DFT results

Compound & Space group & Case & expt. & Method & Remark & Result \\
\hline
ordered Sn$_{0.25}$Si$_{0.75}$O$_2$ & C2/m, No. 12 & - & - & r²SCAN & - & volume 8.8 A^3/atom \\
Mo$_3$TlSe$_3$ & P6$_3$/m, No. 176 & silver incorporated on the thallium sublattice, 1 out of 4 & - & PBE+rVV10L & doubtful: it includes the strain energy of another functional's geometry & energy of substitution 1.41 eV \\
MoW$_2$SeS$_5$ & - & sheet & - & Stillinger-Weber (force field) & doubtful: the cell and its end members may not have kept one structure & mixing enthalpy ΔH$_{mix}$ with respect to Mo$_3$SeS$_5$ and W$_3$SeS$_5$ in the same 2D structure 0.078 meV/atom \\
alpha-quartz SiO$_2$(0001) slab & P3$_2$21, No. 154 & 11.0 Å thick film & bulk SiO2 (quartz, P3121): band gap 9.0 eV (approximate) & MS2 & - & computed energy band gap 3.99 eV \\
rock-salt ZnO & Fm-3m & (110) surface, 6.0 Å film & ZnO (P63mc): ionisation energy 7.82 eV (photoemission threshold) & PBEsol+D3(BJ) & - & E$_{vac}$ − E$_{VBM}$ 5.30 eV \\
Li2PdH4 & I4/mmm & (101) surface, 11.0 Å film & - & SCAN & - & computed E$_g$ (direct) 2.229 eV \\
In$_3$Ga$_2$P$_4$As & Cm, No. 8 & neutral arsenic antisite on the phosphorus site (site 3 of 4), simulation box of 30 atoms & - & PBEsol & - & mean outward relaxation of the nearest neighbours around the defect 0.064 Å; displacement d$_{max}$ of the most displaced host atom 0.069 Å \\
Hf$_4$Ni$_4$PbSi$_3$ & P-43m, No. 215 & neutral hafnium vacancy defect (site 1 of 2), simulation box of 24 atoms & - & PBE & - & computed ε(lowest unoccupied) − ε(highest occupied) 0.000 eV \\
3C-SiC & F-43m, No. 216 & gallium incorporated on the silicon sublattice, 1 out of 16 & - & PBEsol & - & energy of substitution 2.55 eV \\
Nb$_2$CN(11-20) slab & R-3m, No. 166 & 7.8 Å thick film & - & SevenNet-0 (machine-learned potential) & - & specific surface energy 1.99 J m-2 \\
W$_2$B & I4/mcm, No. 140 & neutral tungsten vacancy defect, W-rich limit, 24-atom supercell & - & r²SCAN & - & defect formation energy 2.60 eV \\
PtNiSi$_2$(010) slab & Pmc2$_1$, No. 26 & 5.8 Å thick film & - & LDA & doubtful: it includes the strain energy of another functional's geometry & specific surface energy 2.58 J m-2 \\
Bi2Sb2STe5 & Pm & As substituting for S, 1 in 4 & - & r2SCAN+D3(BJ) & - & lattice parameter along the a axis 7.438 Å; lattice parameter b 4.264 Å; cell length c 10.51 Å; average nearest-neighbor distance at the 3-coordinate dopant site 2.791 Å; ΔV/V (per-atom volumes) -1.187 % \\
Nb$_2$SC & Imm2, No. 44 & - & - & BLYP & - & density of states within about 0.2 eV of the Fermi energy 0.256 states/eV per atom; mean carrier speed at the Fermi energy 2.953 10⁵ m/s \\
ScAg & - & (110) film, thickness: approx. 10 Å & - & PBE & - & computed energy band gap 0.00 eV \\
ordered Ga$_{0.25}$Al$_{0.75}$N(11-20) slab & P3m1, No. 156 & 7.8 Å thick film & Ga0.25Al0.75N (alloy, wurtzite, P63mc): band gap 5.25 eV (film, 300 K, deep-UV photoluminescence) & HSE06@PBE & - & computed energy band gap 3.69 eV \\